First-principles data

Within DFT (PBEsol), Ge3Si5 (Pmm2) is found to have a volume per atom of 21.1 Å³/atom. Fe<sub>4</sub>C (Pm-3m, cubic) was studied in DFT (LDA), where its largest single-site spin moment (m<sub>max</sub>) equals 2.686 Bohr magnetons. Within DFT (r2SCAN), InAlO<sub>3</sub> (Cm, monoclinic) (uniaxial [001] strain of -1.5%) is found to have a theoretical band-gap energy of 2.27 eV. Within DFT (PBE), CTiO<sub>4</sub> (I4<sub>1</sub>/amd, tetragonal) is found to have a harmonic average of the effective mass of holes over crystal directions of 2.008 m_e, a Voigt–Reuss–Hill shear modulus of 113.0 GPa and a VRH-averaged elastic modulus E of 281.5 GPa. Within r2SCAN+rVV10, L10 PdFe is found to have a D(E) averaged from about 0.2 eV below to about 0.2 eV above E<sub>F</sub> of 0.621 states/eV per atom, a Fermi-surface average of v<sub>F</sub> of 5.253 10⁵ m/s, a spin polarization ratio near the Fermi energy of -59.84 % and a largest single-site spin moment (m<sub>max</sub>) of 3.235 Bohr magnetons. As measured, it has an ordered moment of 3.01 μB (for Fe, extrapolated from room temperature to 0 K, by neutron diffraction). CuZnGe<sub>2</sub>O<sub>6</sub> (R3, rhombohedral) was studied in DFT (PBE), where its mass per unit volume equals 6.169 g/cm³, its mean nearest-neighbour (NN) spacing equals 1.920 Å, its lattice parameter along the a axis equals 5.089 Å, its unit-cell parameter c equals 13.33 Å and its mean Ge-site bond distance (CN = 6) equals 1.953 Å. Within DFT (PBE), PtCo2Ni (P3m1) (-2.4% uniaxial strain along [1-100]) is found to have a D(E) averaged from about 0.2 eV below to about 0.2 eV above E<sub>F</sub> of 0.853 states/eV per atom, a Fermi-surface average of v<sub>F</sub> of 3.648 10⁵ m/s, a spin polarization ratio near the Fermi energy of -59.72 % and a largest single-site spin moment (m<sub>max</sub>) of 1.805 Bohr magnetons. Within DFT (PBEsol), Ba<sub>2</sub>TiPbO<sub>6</sub> (Amm2, orthorhombic) (uniaxial [100] strain of -3%) is found to have a volume per atom of 14.3 Å³/atom. Within WC, SrHfP2 (R-3m) (at 1 GPa) is found to have a D(E) averaged from about 0.2 eV below to about 0.2 eV above E<sub>F</sub> of 0.154 states/eV per atom and a Fermi-surface average of v<sub>F</sub> of 6.023 10⁵ m/s. CaF2 (Fm-3m) was studied in PBE+D3(BJ) (remark: doubtful: it includes the strain energy of another functional's geometry), where its total-energy difference E − E_Pnma equals -38.54 meV per atom. Within rev-vdW-DF2, Ga<sub>2</sub>B<sub>2</sub>N<sub>3</sub>P (Pmm2, orthorhombic) is found to have a harmonic average of the effective mass of holes over crystal directions of 1.129 m_e. Within DFT (LDA), CrZrCN (P4/mmm) (remark: not the ground state; doubtful: it includes the strain energy of another functional's geometry) is found to have a formation energy of -0.63 eV per atom. HfWTi<sub>2</sub>O<sub>8</sub> (Cmmm, orthorhombic) (uniaxial [100] strain of -3%) was studied in DFT (r2SCAN), where its D(E) averaged from about 0.4 eV below to about 0.4 eV above E<sub>F</sub> equals 0.307 states/eV per atom, its spin polarization ratio near the Fermi energy equals 73.05 %, its largest single-site spin moment (m<sub>max</sub>) equals 0.558 Bohr magnetons, its energy relative to the unstrained structure equals 15.70 meV per atom and its stress along the uniaxial loading direction (positive for tension) equals -15.29 GPa. tetragonal molybdenum dioxide was studied in DFT (PBE), where its lattice parameter along the a axis equals 4.668 Å, its unit-cell parameter c equals 3.196 Å, its mass per unit volume equals 6.100 g/cm³, its mean nearest-neighbour (NN) spacing equals 2.013 Å, its shortest Mo–neighbor distance in the first coordination shell equals 2.013 Å and its longest Mo bond length in the first coordination shell equals 2.053 Å. Experiment gives it a = 4.847, c = 2.814 Å (diffraction). Experiment gives MoO2 (P21/c) a density of 6470 kg/m³, or 6.47 g/cm³ (298 K). K<sub>2</sub>OsCl<sub>4</sub>Br<sub>2</sub> (Imm2, orthorhombic) (at 1.5 gigapascals) was studied in DFT (PBEsol), where its magnetization M equals 0.22 μB per atom. ScMoGa2 (Pmm2) (+2% biaxial strain in the (001) plane, other dimensions held) was studied in PET-OMat-S (machine-learned potential), where its energy relative to the unstrained structure equals 11.70 meV per atom and its average of the two in-plane principal stresses (tension taken as positive) equals 5.064 GPa. Within r2SCAN+D3(BJ), BiSbTe<sub>3</sub> (R3m, rhombohedral) (remark: doubtful: it includes the strain energy of another functional's geometry) is found to have a formation energy of -0.19 eV per atom. Within PET-OMAD-S (machine-learned potential), WPBi (Pmn2<sub>1</sub>, orthorhombic) is found to have a formation energy of 0.27 eV per atom. zinc-blende ZnS (F-43m, cubic) was studied in DFT (PBEsol), where its lattice parameter along the a axis equals 5.355 Å, its mass per unit volume equals 4.215 g/cm³, its mean nearest-neighbour (NN) spacing equals 2.319 Å, its shortest Zn–neighbor distance in the first coordination shell equals 2.319 Å and its longest Zn bond length in the first coordination shell equals 2.319 Å. In experiments on it, a = 5.409 Å (sphalerite, 298 K) and the density is 4.1 g/cm³ (sphalerite). Within DFT (PBEsol), InScZnO<sub>4</sub> (R3m, rhombohedral) (-1.6% biaxial strain parallel to (11-20)) is found to have a volume per atom of 12.4 Å³/atom. ordered Cd<sub>0.5</sub>Zn<sub>0.5</sub>S (P3m1, trigonal) (+2.4% biaxial strain parallel to (10-10)) was studied in Stillinger-Weber (force field), where its energy relative to the unstrained structure equals 10.65 meV per atom and its average of the two in-plane principal stresses (tension taken as positive) equals 3.039 GPa. AgCd2AlTe4 (Amm2) was studied in PBE+D4 (remark: doubtful: the gap is so narrow that the bands may be inverted), where its harmonic average of the effective mass of holes over crystal directions equals 0.166 m_e. Within DFT (PBE), cobalt aluminide (R-3m, rhombohedral) (lattice fixed to that of AgAl) is found to have a mean nearest-neighbour (NN) spacing of 2.599 Å and a mean Co-site bond distance (CN = 12) of 2.779 Å. orthorhombic bismuth nickelate (Pnma, orthorhombic) (+3% biaxial strain in (001), no Poisson relaxation) was studied in DFT (PBE), where its D(E) averaged from about 0.4 eV below to about 0.4 eV above E<sub>F</sub> equals 0.506 states/eV per atom. Within DFT (LDA), CsTlSnF<sub>6</sub> (P3m1, trigonal) (remark: doubtful: it relaxed to a cell whose proportions differ from the given one's by over 8%) is found to have a harmonic average of the effective mass of holes over crystal directions of 2.473 m_e. Within DFT (r2SCAN), trigonal CaSnMoO6 (P312, no. 149) is found to have an average electron effective mass of 0.87 m_e. Within r2SCAN+D4, AuAlO<sub>2</sub> (P4/mmm, tetragonal) (remark: doubtful) is found to have a D(E) averaged from about 0.2 eV below to about 0.2 eV above E<sub>F</sub> of 0.237 states/eV per atom. Within DFT (PBEsol), PtNiSi (P6<sub>3</sub>/mmc, hexagonal) (at 5 gigapascals) is found to have a volume per atom of 12.2 Å³/atom. Mn<sub>5</sub>Co<sub>3</sub>N<sub>2</sub> (Pmm2, orthorhombic) was studied in DFT (LDA) (remark: doubtful), where its magnetization M equals 0.75 μB per atom. Within DFT (PBEsol), KBiTi2O6 (P4/mmm) (at 2.5 GPa) is found to have a lattice parameter along the a axis of 3.877 Å, a unit-cell parameter c of 7.727 Å, a mass per unit volume of 6.289 g/cm³, a mean nearest-neighbour (NN) spacing of 2.082 Å, a shortest K–neighbor distance in the first coordination shell of 2.741 Å and a longest K bond length in the first coordination shell of 2.855 Å. Measurements on K0.5Bi0.5TiO3 (alloy, tetragonal, P4mm) at ambient pressure find a density of 5.77 g/cm³ (ceramic, 298 K, X-ray density, powder XRD Rietveld). Within DFT (LDA), ordered Mo<sub>0.5</sub>W<sub>0.5</sub>STe (P-6m2, hexagonal) is found to have a theoretical band-gap energy of 0.00 eV. A two-dimensional structure of hafnium disulfide was studied in DFT (PBE), where its mean in-plane stiffness (2D Young's modulus) equals 77.55 N/m.